First-principles data

At the r2SCAN+rVV10 level, As [Cmce] (under 2 GPa) (remark: doubtful: it relaxed to a cell whose proportions differ from the given one's by over 8%) shows a lowest optical phonon at the zone centre (negative if imaginary) of 36.00 cm⁻¹.
According to revPBE, VMoN2 [P-3m1] has a lowest optical phonon at the zone centre (negative if imaginary) of 218.4 cm⁻¹.
According to GFN1-xTB (tight binding), a 2D form of WSe2 (under an in-plane biaxial strain of +1%) has a lowest optical phonon at the zone centre (negative if imaginary) of 178.7 cm⁻¹.
At the PBEsol level, ordered GaP0.5As0.5 [P3m1] (under 4.5 GPa) shows a lowest optical phonon at the zone centre (negative if imaginary) of 56.66 cm⁻¹.
According to PET-OMat-S (machine-learned potential), Mo6PtAl [Pm-3] has a lowest optical phonon at the zone centre (negative if imaginary) of 103.2 cm⁻¹.
According to LDA, hexagonal graphite (C) (-0.5% equibiaxial strain in (0001)) has a lowest optical phonon at the zone centre (negative if imaginary) of 44.47 cm⁻¹.
At the revPBE level, AuCu2 [P-3m1] (-3% uniaxial strain along [0001]) shows a lowest optical phonon at the zone centre (negative if imaginary) of 78.89 cm⁻¹.
At the MACE-MPA-0 (machine-learned potential) level, Ba2AsNbO6 [P4/mmm] shows a lowest optical phonon at the zone centre (negative if imaginary) of -410.5 cm⁻¹.
At the LDA level, Si [Ia-3] shows a lowest optical phonon at the zone centre (negative if imaginary) of 159.7 cm⁻¹.
At the PBEsol level, cubic K2SiF6 shows a lowest optical phonon at the zone centre (negative if imaginary) of 44.12 cm⁻¹, a mean electronic relative permittivity of 1.918, a long-wavelength refractive index (mean over directions) of 1.385 and a birefringence (extraordinary less ordinary index) of 0.000. In experiments on K2SiF6 (Fm-3m), the refractive index is 1.34 (at 589 nm).
At the LDA level, ordered Mg0.5Zn0.5Te [P-4m2] shows a lowest optical phonon at the zone centre (negative if imaginary) of 51.59 cm⁻¹, a mean electronic relative permittivity of 7.243 and a long-wavelength refractive index (mean over directions) of 2.691.
At the r²SCAN level, ScNiBi [F-43m] (using the ScNiSb cell parameters) shows a lowest optical phonon at the zone centre (negative if imaginary) of 198.2 cm⁻¹.
At the PET-OMat-S (machine-learned potential) level, Ni6SiGe2 [P-6] shows a lowest optical phonon at the zone centre (negative if imaginary) of 88.97 cm⁻¹.
At the PBEsol level, RbO3Br [R3m] (using the CsO3Br cell parameters) shows a lowest optical phonon at the zone centre (negative if imaginary) of 55.73 cm⁻¹.
According to PBEsol, Y2ScInN4 [P2/m] (-2.4% biaxial strain in the (001) plane, other dimensions held) has a lowest optical phonon at the zone centre (negative if imaginary) of 114.2 cm⁻¹.
At the PBEsol level, Si2GeN4 [P21/m] (-2% uniaxial strain along [010]) shows a lowest optical phonon at the zone centre (negative if imaginary) of 137.6 cm⁻¹.
According to PBEsol, LuTaO4 [P-4m2] has a lowest optical phonon at the zone centre (negative if imaginary) of -154.5 cm⁻¹.
According to PET-OMat-S (machine-learned potential), InBN2 [R3m] (at 4 GPa) has a lowest optical phonon at the zone centre (negative if imaginary) of 178.8 cm⁻¹.
According to PET-MAD-S 1.6 (machine-learned potential), Zr2N2O [I4/mmm] (under 1.5 GPa) has a lowest optical phonon at the zone centre (negative if imaginary) of 151.7 cm⁻¹.
At the PBE level, Mn2FeCo [Pmm2] (remark: doubtful) shows a lowest optical phonon at the zone centre (negative if imaginary) of 160.9 cm⁻¹.
According to MACE-MPA-0 (machine-learned potential), Bi3Sb [Pm] has a lowest optical phonon at the zone centre (negative if imaginary) of 23.98 cm⁻¹.
At the Tersoff (force field) level, Ge5Si7 [Cm] shows a lowest optical phonon at the zone centre (negative if imaginary) of 109.0 cm⁻¹.
At the PET-OMat-S (machine-learned potential) level, Li3NbS4 [P-43m] shows a lowest optical phonon at the zone centre (negative if imaginary) of 95.46 cm⁻¹.
According to PBE+D3(BJ), TiSnSe4 [P3m1] has a lowest optical phonon at the zone centre (negative if imaginary) of 22.44 cm⁻¹.